{"compound": "Ti2Fe3Al", "space_group": "P4/mmm", "system": "+1% uniaxial strain along [001]", "method": "DFT (PBEsol)", "volume [Å3/atom]": 12.2}
{"compound": "Mn₇Ni intermetallic", "space_group": "Im3̄m", "method": "DFT (LDA)", "density of electronic states g(E) within roughly 0.2 eV on either side of the Fermi level [states/eV per atom]": 1.962, "DOS spin polarization near E_F [%]": 23.66, "largest on-site spin moment [Bohr magnetons]": 0.396}
{"compound": "U₂Nb intermetallic", "space_group": "I4/mmm", "method": "hybrid DFT (HSE06)", "volume [Å3/atom]": 19.3}
{"compound": "barium vanadium iodide (BaVI₄)", "space_group": "P2/m", "system": "120° spiral magnetic order", "method": "DFT (LDA)", "largest on-site spin moment [Bohr magnetons]": 2.737, "ΔE vs. the state converged from a ferromagnetic initial guess [meV per V atom]": -2.590}
{"compound": "C3H3IO2", "space_group": "Cmce", "system": "at 0.5 GPa", "method": "r2SCAN+D3(BJ)", "cell length a [angstrom]": 6.105, "b [angstrom]": 5.528, "c [angstrom]": 27.27, "density [g/cm³]": 2.857, "average distance from each atom to its closest neighbor [angstrom]": 1.211, "shortest center-to-vertex distance in the H coordination polyhedron [angstrom]": 1.011, "measured": "C3H3IO2 (Cmce): a = 6.484, b = 5.637, c = 27.519 Å (213 K, diffraction, on the paper's own axes)"}
{"compound": "scheelite-type BaWO₄", "method": "WC", "remark": "doubtful: it includes the strain energy of another functional's geometry", "formation energy [eV atom⁻¹]": -2.78, "measured": "formation enthalpy -407.7 kcal/mol (298 K)"}
{"compound": "lead mercury sulfide (PbHg₂S₃)", "space_group": "Cc", "method": "DFT (r2SCAN)", "hole effective mass m_h* harmonically averaged over directions [m₀]": 0.978, "median energy of optical excitations [eV]": 4.243}
{"compound": "C₂₀H₁₂N₄S₄", "space_group": "C2/c", "system": "under 2 GPa", "method": "r2SCAN+D3(BJ)", "remark": "without LO-TO splitting", "highest Γ-point phonon frequency [cm^-1]": 3272}
{"compound": "Na₂HCl", "space_group": "P4/mmm", "method": "DFT (r2SCAN)", "remark": "doubtful", "electron band mass [m₀]": 0.45}
{"compound": "Hf3NbN", "space_group": "Pm-3m", "method": "DFT (r2SCAN)", "cell length a [angstrom]": 4.436, "density [g/cm³]": 12.22, "average distance from each atom to its closest neighbor [angstrom]": 2.402}
{"compound": "Pb4CdTe5", "space_group": "C2/m", "method": "MACE-MPA-0 (machine-learned potential)", "modulus of rigidity (Hill average) [GPa]": 17.13, "E_VRH [GPa]": 44.84, "ν_H": 0.309, "polycrystalline longitudinal sound velocity [km s⁻¹]": 2.833, "polycrystalline shear wave velocity [km s⁻¹]": 1.489, "Debye temperature from elastic constants [K]": 153.1}
{"compound": "indium gallium aluminum arsenide (In₃GaAl₂As₆)", "space_group": "Cm", "system": "+2.4% (001) biaxial strain, out-of-plane dimension fixed", "method": "r2SCANh", "calculated band gap [eV]": 0.95}
{"compound": "In₇GaSe₅S₃", "space_group": "P3m1", "system": "under 4.5 GPa", "method": "r2SCANh", "calculated band gap [eV]": 1.43}
{"compound": "MoPt₅ intermetallic", "space_group": "P6̄2m", "method": "EAM (force field)", "minimum optical phonon frequency ω_min at the Γ point (imaginary modes negative) [cm^-1]": 58.80}
{"compound": "rubidium magnesium cadmium fluoride (Rb₂MgCdF₆)", "space_group": "Fm3̄m", "system": "(001)-plane biaxial strain: +1%", "method": "DFT (r2SCAN)", "remark": "doubtful: two programs disagree under PBEsol", "hole effective mass m_h* harmonically averaged over directions [m₀]": 9.078}
{"compound": "cesium thallium arsenide (Cs₂TlAs)", "space_group": "Amm2", "method": "DFT (r2SCAN)", "hole effective mass m_h* harmonically averaged over directions [m₀]": 2.365}
{"compound": "rubidium silver lanthanum chloride (Rb₂AgLaCl₆)", "space_group": "Fm3̄m", "method": "DFT (PBEsol)", "volume [Å3/atom]": 31.2}
{"compound": "copper cadmium gallium sulfide (CuCd₂GaS₄)", "space_group": "I4̄2m", "method": "hybrid DFT (HSE06)", "cell length a [angstrom]": 5.605, "c [angstrom]": 11.27, "density [g/cm³]": 4.564, "average distance from each atom to its closest neighbor [angstrom]": 2.367, "shortest center-to-vertex distance in the S coordination polyhedron [angstrom]": 2.300, "largest S–ligand distance in the first coordination shell [angstrom]": 2.533}
{"compound": "TaSn₃SSe₇", "space_group": "P3m1", "method": "DFT (LDA)", "formation energy [eV atom⁻¹]": -0.44}
{"compound": "scandium indium aluminum nitride (Sc₂InAlN₄)", "space_group": "Cm", "method": "HSEsol", "calculated band gap [eV]": 2.40}
{"compound": "barium iron oxide (Ba₂Fe₂O₅)", "space_group": "P4/mmm", "system": "parallel spin configuration", "method": "PBEsol+U", "magnetic moment [μ_B/atom]": 1.06}
{"compound": "titanium platinum sulfide (TiPt₂S₆)", "space_group": "R3̄", "method": "HSE06+D3", "cell length a [angstrom]": 5.972, "c [angstrom]": 17.07, "density [g/cm³]": 5.956, "average distance from each atom to its closest neighbor [angstrom]": 2.382, "shortest center-to-vertex distance in the S coordination polyhedron [angstrom]": 2.377, "largest S–ligand distance in the first coordination shell [angstrom]": 2.424}
{"compound": "marcasite FeS₂", "method": "TPSS", "calculated band gap [eV]": 1.04}
{"compound": "C4H4N8O2", "space_group": "P21/c", "system": "+1.2% uniaxial strain along [001]", "method": "HSE06+D3", "remark": "doubtful", "hole effective mass m_h* harmonically averaged over directions [m₀]": 3.779}